Computed values

B$_{5}$P$_{2}$AsSb$_{2}$ (space group P1), P1 atomic arrangement with 56% mixed pairs / DFT (PBEsol) / K$_{0}$: 135 GPa
Y$_{4}$CaSrO$_{8}$ (space group F-43m), (001) plane strained biaxially by -2.4%, remaining dimensions unchanged / DFT (r2SCAN) / total energy per atom referenced to zero strain: 16.44 meV atom⁻¹ / average in-plane stress (tensile positive): -6.708 GPa
RhCuCs$_{2}$F$_{6}$ (space group Fm-3m) / DD-r2SCANH / calculated smallest direct gap: 3.119 eV / median ħω of optical transitions: 3.882 eV
AuCl3 (space group P21/c) / r2SCAN+D3(BJ) / mean atomic volume: 25.9 Å3/atom [measured: volume = 26.81 Å³/atom (diffraction)]
GaAgTi (space group P6$_{3}$/mmc), (0001) plane strained biaxially by +1.5%, remaining dimensions unchanged / DFT (r2SCAN) / average nearest-neighbor distance: 2.691 Å / shortest center-to-vertex distance in the Ag coordination polyhedron: 2.593 Å / longest Ag bond length in the first coordination shell: 2.967 Å
γ-GeTe (space group Pnma), at 1 GPa / rev-vdW-DF2 / mean atomic volume: 26.3 Å3/atom [measured: GeTe (Fm-3m) at ambient pressure: volume = 26.81 Å³/atom (diffraction)]
PbIr (space group P6$_{3}$/mmc) / rev-vdW-DF2 (remark: doubtful: it includes the strain energy of another functional's geometry) / formation energy per atom: 0.27 eV atom⁻¹
LaSrZn2Sn2 (space group P-3m1) / DFT (r2SCAN) / ρ$_{calc}$: 6.006 g/cm^3 / average nearest-neighbor distance: 2.897 Å / length of lattice vector a: 4.558 Å / cell parameter along the c axis: 9.140 Å / average distance from the La site to its 12 nearest neighbors: 3.373 Å
tetragonal silver gallium sulfide, under biaxial strain of +1.6% in the (110) plane / DFT (PBEsol) / electron effective mass: 0.13 m_0
Pd$_{2}$FeSe$_{2}$ (space group Ibam) / DFT (PBEsol) / net magnetization: 0.04 μB per atom
NbW2Mo4 (space group C2/m), at 4 GPa / DFT-LDA / density of states N(E) averaged over approximately E$_{F}$ ± 0.2 eV: 0.496 states/eV per atom
VLaSe$_{4}$ (space group I4$_{1}$/a) / PET-OMAD-S (machine-learned potential) / mean atomic volume: 26.3 Å3/atom